r2SCAN run on rhombohedral Li₂LaAl₄ [R3̄m] finished: average volume per atom = 20.2 Å3/atom
r2SCAN run on orthorhombic SrMgPt [Pnma] finished: average volume per atom = 24.0 Å3/atom
PBE run on hexagonal Lu₃Al [P6̄2m] finished: average volume per atom = 26.4 Å3/atom
r2SCAN run on tetragonal Zr₃ReIn [I4mm] finished: average volume per atom = 20.8 Å3/atom
PBEsol run on rhombohedral GeAsH [R3m] finished: average volume per atom = 22.9 Å3/atom
rev-vdW-DF2 run on tetragonal Hg₂Cd [I4/mmm] finished: average volume per atom = 23.8 Å3/atom
r²SCAN+rVV10 run on monoclinic Nb₃AsTeI₅ [Pm] finished: average volume per atom = 34.0 Å3/atom
r²SCAN+rVV10 run on tetragonal K₂MgBr₄ [I4/mmm] finished: average volume per atom = 31.8 Å3/atom
r²SCAN+D4 run on monoclinic LaAsS [P2₁/m] finished: average volume per atom = 24.0 Å3/atom
r2SCAN run on rhombohedral AgHf₄N₃ [R3̄m] finished: average volume per atom = 13.8 Å3/atom
r2SCAN run on tetragonal LiMoSiAs [P4/nmm] finished: average volume per atom = 14.5 Å3/atom
r2SCAN run on hexagonal CaCeSi₄ [P6/mmm] finished: average volume per atom = 19.9 Å3/atom
rev-vdW-DF2 run on orthorhombic InOCl [Pmmn] finished: average volume per atom = 19.8 Å3/atom
r2SCAN run on monoclinic KNbB₂O₆ [Cc] finished: average volume per atom = 13.3 Å3/atom
r2SCAN run on orthorhombic Ba₃SrSn₃Si [Amm2] finished: average volume per atom = 36.8 Å3/atom
r2SCAN run on monoclinic Ra(ClO₂)₂ [C2/m] finished: average volume per atom = 18.5 Å3/atom
r2SCAN run on monoclinic KTeO₂F [P2₁/m] finished: average volume per atom = 20.2 Å3/atom
PBEsol run on orthorhombic BaIn₆ [Cmmm] finished: average volume per atom = 28.9 Å3/atom
r²SCAN+rVV10 run on rhombohedral KCoC₄O₄ [R3] finished: average volume per atom = 19.9 Å3/atom; vs measured: KCoC4O4 (C2/c): volume 17.84 Å³/atom (diffraction)
r2SCAN run on BaPdGa3 [Cmcm] finished: average volume per atom = 21.7 Å3/atom
r2SCAN run on rhombohedral KNa₂Ag₃Sb₂ [R3̄m] finished: average volume per atom = 27.2 Å3/atom
r²SCAN+rVV10 run on CsCd4Sb2I3 [P-4m2] finished: average volume per atom = 39.0 Å3/atom
PBEsol run on tetragonal Au₄Sn₅ [I4/m] finished: average volume per atom = 24.7 Å3/atom
r2SCAN run on HgMoO4 [Pmn21] finished: average volume per atom = 15.8 Å3/atom; vs measured: HgMoO4 (C2/c): volume 13.58 Å³/atom (diffraction)